Simulation summary

orthorhombic FeMgKF6 (space group #74) / PBE+U / net magnetic moment μ 0.00 μB/atom
monoclinic Mo2W2S3Se5 (space group #6) / PBE+D3(BJ) / unit-cell parameter a 5.588 Å / lattice parameter b 3.231 Å / c lattice constant 12.57 Å / density ρ 7.689 g/cm³ / nearest-neighbor distance averaged over all atoms 2.455 Å / angle β between the conventional lattice vectors a and c 90.41 °
rutile GeO2 / DFT-PBEsol / electron band mass 0.23 m_0
hexagonal BiBaLi (space group #189) / PBE+D3(BJ) / enthalpy of formation -0.83 eV per atom
In5GaBi6 (space group P-4m2) / DFT-PBEsol / volume 28.5 A^3/atom
hexagonal SbTaP2Cl2 (space group #187) / PET-OMat-S (machine-learned potential) (remark: doubtful: it includes the strain energy of another functional's geometry) / enthalpy of formation -0.38 eV per atom
tetragonal AlTi (space group #129) / DFT-PBEsol / volume 16.1 A^3/atom
tetragonal Ga3Fe (space group #136) / DFT-PBEsol / volume 15.6 A^3/atom; vs measured: volume 16.07 Å³/atom (diffraction)
SnSiGeAs4 (space group P2), -1.5% biaxial strain in the (001) plane / DFT-PBE / longest Ge bond length in the first coordination shell 2.524 Å / (001) out-of-plane strain 1.301 %
Sc7GaN8 (space group C2/m) / DFT (r2SCAN) / hole effective mass (harmonic mean over directions) 0.419 m_0
HfTaNb2N4 (space group C2/m), -2% uniaxial strain along [100] / DFT-PBE / longest N bond length in the first coordination shell 2.382 Å / average transverse strain 0.708 %
cubic AlTlO2 (space group #227) / DFT (r2SCAN) / volume 16.0 A^3/atom; vs measured: AlTlO2 (R-3m): volume 14.90 Å³/atom (diffraction)
cubic perovskite CaSnO3 (space group Pm-3m) / MACE-MPA-0 (machine-learned potential) / volume 13.5 A^3/atom; vs measured: volume 10.97 Å³/atom (diffraction)
monoclinic Ta2ScLuO8 (space group #3), +2.25% [001] uniaxial strain / SevenNet-0 (machine-learned potential) / volume 12.4 A^3/atom
HfZr3O8 (space group I-42m), -1.6% biaxial strain in the (110) plane / DFT-PBE (remark: doubtful) / hole effective mass (harmonic mean over directions) 1.557 m_0
rhombohedral AlGaO3 (space group #148), ordered R-3 structure with 25% unlike-atom pairs / PET-OMAD-S (machine-learned potential) / E − E(R3c ordering) -0.076 meV per atom